How well do first-principles methods describe Er2Ni2Sn (P4/mbm)?

Lattice constant c
- calculated, PBE: 3.617 Å
- experiment: 3.643 Å (X-ray diffraction)

Lattice constant a
- calculated, PBE: 7.311 Å
- experiment: 7.272 Å (X-ray diffraction)